First-principles data

Within DFT-PBE, an atomically thin sheet of vanadium diselenide is found to have a maximum site-projected spin moment of 0.999 μB.
ordered InAs0.2Sb0.8 in R3m was studied in DFT-PBEsol, where its E_f equals -0.09 eV atom⁻¹.
SnRb4S4 in P-43m (keeping the Cs4SnS4 lattice) was studied in DFT-PBE, where its C11 equals 5.42 GPa, its C12 equals 3.31 GPa and its C44 equals -4.73 GPa.
Within DFT-PBE, Al5Ni in C2/m (-1.5% uniaxial deformation along [100]) is found to have a density of states within about 0.2 eV of the Fermi energy of 0.367 states/eV per atom, a strain energy E_s of 0.975 meV per atom and a longitudinal stress in uniaxial tension (+) or compression (−) of -1.385 GPa.
Ge11Sn in Cm was studied in SevenNet-0 (machine-learned potential), where its incompressibility equals 42 GPa.
Within r2SCAN+D3(BJ), defect chalcopyrite cadmium gallium telluride (ε_biax = +2.4% in the (001) plane) is found to have a strain energy E_s of 4.000 meV per atom and an average in-plane stress (tensile positive) of 0.807 GPa.
Within revPBE, rock-salt MgS in Fm-3m is found to have a volume of 18.3 A^3/atom. Experimentally, it has a volume of 17.61 Å³/atom (diffraction).
Within rev-vdW-DF2, bcc tin (remark: doubtful) is found to have an energy per atom referenced to the Pm-3m structure of 16.89 meV per atom.
Within PBE0, Al2NP in P3m1 is found to have a calculated lowest direct bandgap of 0.940 eV.
ordered Zr0.5Ti0.5Ir2 in F-43m (under 10 GPa) was studied in PET-OMAD-S (machine-learned potential), where its volume equals 15.5 A^3/atom.
Within PET-MAD-S 1.6 (machine-learned potential), Ti3HfCP3 in R3m is found to have a volume of 14.6 A^3/atom.
Within MACE-MPA-0 (machine-learned potential), CuNb in R-3m is found to have an E_f of 0.25 eV atom⁻¹.